Task: estimate the PBEsol result for HfSi₂O₆ (space group #15).
Answer: calculated band-gap energy 5.57 eV

Task: estimate the HSE06 result for ordered CaZr₀.₅Ti₀.₅GeO₅ (space group #2).
Answer: calculated band-gap energy 4.93 eV

Q: What does r2SCAN+rVV10 give for Y₂PdSb₂ (space group #186)?
A: The calculated band-gap energy is 0.00 eV.

Task: estimate the HSE06 result for Ag2HgSiTe2Se2 (space group C2).
Answer: calculated band-gap energy 1.24 eV

Task: estimate the r2SCAN+U result for Cs₂TlFeF₆ (space group #225).
Answer: calculated band-gap energy 2.98 eV

Task: estimate the HSE06 with spin-orbit coupling result for Cd3ZnTe4 (space group P-43m).
Answer: calculated band-gap energy 1.41 eV

Q: What does HSE06 give for NaPt₂Se₃ (space group #186)?
A: The calculated band-gap energy is 1.68 eV.

Q: What does G0W0 with spin-orbit coupling give for MoSeS (space group #164)?
A: The calculated band-gap energy is 1.21 eV.
Measurements on MoSeS (P3m1) find a band gap of 1.96 eV (film, 1 layer, 13 K, scanning tunnelling spectroscopy).

Q: What does DD-RSH-CAM with spin-orbit coupling give for KLaSi(CN2)4 (space group P21212)?
A: The calculated band-gap energy is 7.01 eV.

Task: estimate the r2SCAN+rVV10 result for CsP3O8 (space group P-1).
Answer: calculated band-gap energy 5.51 eV

Task: estimate the HSE06 result for SnP2S6 (space group R3).
Answer: calculated band-gap energy 2.09 eV
As measured, SnP2S6 (R3) has a band gap of 2.3 eV (layered rhombohedral R3, single crystal, UV-Vis-NIR transmission).

Q: What does r2SCANh give for ZnInGaSe₄ (space group #82)?
A: The calculated band-gap energy is 2.33 eV.

Q: What does HSE06 give for LiC2O2 (space group C2/m)?
A: The calculated band-gap energy is 3.68 eV.

Task: estimate the HSE06 result for Ba2PrInSe5 (space group Cmc21) (remark: 4f levels left out).
Answer: calculated band-gap energy 1.90 eV

Task: estimate the GW (G0W0 from r2SCAN) result for LiScO₂ (space group #141).
Answer: calculated band-gap energy 6.78 eV

Q: What does HSE06 give for AgCuZnSiTe4 (space group I-4) (no spin)?
A: The calculated band-gap energy is 1.46 eV.

Task: estimate the HSEsol result for MgHgO2 (space group R-3m).
Answer: calculated band-gap energy 3.14 eV

Task: estimate the HSE06 result for ordered CuInTe₀.₅S₁.₅ (space group #5).
Answer: calculated band-gap energy 1.07 eV

Task: estimate the HSE06 result for K₂S₂O₆ (space group #150).
Answer: calculated band-gap energy 7.09 eV

Q: What does HSE06 give for ordered Cd₀.₅Zn₀.₅Te₀.₇₅Se₀.₂₅ (space group #5)?
A: The calculated band-gap energy is 1.68 eV.

Task: estimate the HSE06 with spin-orbit coupling result for Ag3AsSe4 (space group Pmn21).
Answer: calculated band-gap energy 0.92 eV

Task: estimate the r2SCAN result for L10 PdZn (space group P4/mmm).
Answer: calculated band-gap energy 0.00 eV

Q: What does r2SCANh give for delafossite CuFeO2 (space group R-3m)?
A: The calculated band-gap energy is 1.57 eV.
Experiment gives CuFeO2 (R-3m) a band gap of 1.15 eV (optical).

Q: What does r2SCANh give for ilmenite-type AgBiO₃?
A: The calculated band-gap energy is 0.00 eV.
Experimentally, AgBiO3 (R-3) has a band gap of 0.87 eV (powder, UV-vis spectra).